When Nb2CAs MAX phase (P63/mmc) is calculated with DFT-r2SCAN, the enthalpy of formation is -0.8 eV atom⁻¹.
We ran PET-OMat-S (machine-learned potential) on Nb2CS MAX phase (P63/mmc) and found that its enthalpy of formation is -0.8 eV atom⁻¹.
When tetragonal P₂Pd₂Sr (I4/mmm) is calculated with MS2 (remark: doubtful: it includes the strain energy of another functional's geometry), the enthalpy of formation is -0.7 eV atom⁻¹.
When tetragonal BeMoO₄ (I4̄) is calculated with DFT-PBEsol, the enthalpy of formation is -2.3 eV atom⁻¹.
When RuNbCN (R3m) is calculated with PET-OMat-S (machine-learned potential), the enthalpy of formation is -0.2 eV atom⁻¹.
When TiWGe2 (P4mm) is calculated with DFT-r2SCAN, the enthalpy of formation is -0.1 eV atom⁻¹.
We ran LAK on TaTiC2 (R-3m) (remark: doubtful: it includes the strain energy of another functional's geometry) and found that its enthalpy of formation is -0.9 eV atom⁻¹.
We ran PET-OMAD-S (machine-learned potential) on tetragonal As₂CuY (P4/nmm) and found that its enthalpy of formation is -0.9 eV atom⁻¹.
When NbMoHfC (P-6m2) is calculated with DFT-PBEsol, the enthalpy of formation is -0.2 eV atom⁻¹.
We ran DFT-r2SCAN on orthorhombic NTiZr (Pmn2₁) and found that its enthalpy of formation is -1.4 eV atom⁻¹.
When CsCl-type HfRu is calculated with optB88-vdW, the enthalpy of formation is -0.9 eV atom⁻¹. When it is measured, the formation enthalpy is -183.6 kJ/mol (calorimetry).
When hexagonal Ga₂Y (P6/mmm) is calculated with PBE+rVV10L, the enthalpy of formation is -0.7 eV atom⁻¹. Experiment gives it a formation enthalpy of -204 kJ/mol (give or take 0.024, by direct synthesis calorimetry).
When hexagonal HfN₄TaZr₂ (P6̄m2) is calculated with DFT-PBE (remark: doubtful: it includes the strain energy of another functional's geometry), the enthalpy of formation is -1.7 eV atom⁻¹.
We ran DFT-PBEsol on orthorhombic MoN₂Ta (Pmm2) and found that its enthalpy of formation is -0.9 eV atom⁻¹.
We ran DFT-PBE on rocksalt MgSe and found that its enthalpy of formation is -1.2 eV atom⁻¹. Experiment gives MgSe (Fm-3m) a formation enthalpy of -272 kJ/mol (NaCl type (B1), 298 K).
We ran DFT-PBE on trigonal AlAsB₂P₂ (P3m1) and found that its enthalpy of formation is -0.1 eV atom⁻¹.